[PET-OMat-S (machine-learned potential)] tetragonal HfZrGe2O8 (space group P422, No. 89): Voigt–Reuss–Hill shear modulus = 76.42 GPa, Hill-averaged Young's modulus = 205.5 GPa, C11 = 321.7 GPa, C12 = 181.9 GPa, C13 = 134.3 GPa, C33 = 440.5 GPa
[MACE-MPA-0 (machine-learned potential)] monoclinic HfZrCN (space group P2_1/m, No. 11): Voigt–Reuss–Hill shear modulus = 175.6 GPa, Hill-averaged Young's modulus = 431.0 GPa
[PBE+D3(BJ)] monoclinic SnPtS2Se2 (space group P2/m, No. 10): Voigt–Reuss–Hill shear modulus = 27.49 GPa, Hill-averaged Young's modulus = 67.94 GPa, Poisson's ratio ν_H in the Hill approximation = 0.236
[SevenNet-0 (machine-learned potential)] tetragonal Pb3ZrTi2O9 (space group P4mm, No. 99): Voigt–Reuss–Hill shear modulus = 31.96 GPa, Hill-averaged Young's modulus = 81.23 GPa, C11 = 179.9 GPa, C12 = 78.28 GPa, C13 = 53.63 GPa, C33 = 37.34 GPa
[DFT (PBEsol)] trigonal Mg3Sb2 (space group P-3m1, No. 164): Voigt–Reuss–Hill shear modulus = 19.26 GPa, Hill-averaged Young's modulus = 50.62 GPa, C11 = 76.47 GPa, C12 = 39.53 GPa, C13 = 23.90 GPa, C33 = 81.82 GPa [measured: shear modulus 15.7 GPa (resonant ultrasound spectroscopy), Young's modulus 41 GPa (approximate value)]
[MACE-MPA-0+D3(BJ) (machine-learned potential)] monoclinic LiCaHGeO4 (space group P2_1, No. 4): Voigt–Reuss–Hill shear modulus = 46.74 GPa, Hill-averaged Young's modulus = 117.7 GPa
[EAM (force field)] rhombohedral TiAgAl2 (space group R3m, No. 160): Voigt–Reuss–Hill shear modulus = 24.53 GPa, Hill-averaged Young's modulus = 67.00 GPa, C11 = 128.2 GPa, C12 = 71.13 GPa, C13 = 58.06 GPa, C33 = 118.8 GPa
[DFT (PBEsol)] InN: Voigt–Reuss–Hill shear modulus = 53.46 GPa, Hill-averaged Young's modulus = 141.8 GPa, C11 = 214.2 GPa, C12 = 108.5 GPa, C13 = 89.12 GPa, C33 = 223.4 GPa [measured: C12 104 GPa (298 K); InN (P63mc): C11 225 GPa (film, grazing-incidence inelastic x-ray scattering), C13 108 GPa (film, grazing-incidence inelastic x-ray scattering), C33 265 GPa (film, grazing-incidence inelastic x-ray scattering)]
[PET-MAD-S 1.6 (machine-learned potential)] trigonal Sn2GeAl5 (space group P3m1, No. 156): Voigt–Reuss–Hill shear modulus = 13.40 GPa, Hill-averaged Young's modulus = 37.23 GPa, C11 = 72.52 GPa, C12 = 46.92 GPa, C13 = 40.99 GPa, C33 = 101.9 GPa
[MACE-MPA-0 (machine-learned potential)] ZrGeO4 (space group I-4m2): Voigt–Reuss–Hill shear modulus = 53.05 GPa, Hill-averaged Young's modulus = 143.7 GPa, C11 = 256.5 GPa, C12 = 108.1 GPa, C13 = 129.5 GPa, C33 = 229.0 GPa
[PET-OMat-S (machine-learned potential)] trigonal Cd4Mn2S3Se3 (space group P3m1, No. 156): Voigt–Reuss–Hill shear modulus = 15.28 GPa, Hill-averaged Young's modulus = 41.55 GPa, C11 = 70.66 GPa, C12 = 42.13 GPa, C13 = 34.44 GPa, C33 = 81.07 GPa
[MACE-MPA-0+D3(BJ) (machine-learned potential)] hexagonal InGaS2 (space group P-6m2, No. 187): Voigt–Reuss–Hill shear modulus = 22.23 GPa, Hill-averaged Young's modulus = 55.58 GPa, C11 = 87.47 GPa, C12 = 30.80 GPa, C13 = 8.24 GPa, C33 = 70.61 GPa
[SevenNet-0 (machine-learned potential)] orthorhombic ZrSnSi2O8 (space group Immm, No. 71): Voigt–Reuss–Hill shear modulus = 117.5 GPa, Hill-averaged Young's modulus = 301.2 GPa
[DFT (PBEsol)] cubic Pd2AgAu (space group Fm-3m, No. 225): Voigt–Reuss–Hill shear modulus = 32.64 GPa, Hill-averaged Young's modulus = 91.99 GPa, C11 = 171.8 GPa, C12 = 167.8 GPa, C44 = 99.34 GPa, Poisson's ratio ν_H in the Hill approximation = 0.409
[DFT (PBEsol)] rhombohedral Sn2SeTe (space group R-3m, No. 166): Voigt–Reuss–Hill shear modulus = 31.07 GPa, Hill-averaged Young's modulus = 77.51 GPa, C11 = 91.66 GPa, C12 = 24.13 GPa, C13 = 39.05 GPa, C33 = 72.58 GPa
[SevenNet-l3i5 (machine-learned potential)] trigonal Y2Sc3InN6 (space group P3m1, No. 156): Voigt–Reuss–Hill shear modulus = 104.6 GPa, Hill-averaged Young's modulus = 262.4 GPa, C11 = 326.7 GPa, C12 = 111.3 GPa, C13 = 98.72 GPa, C33 = 329.0 GPa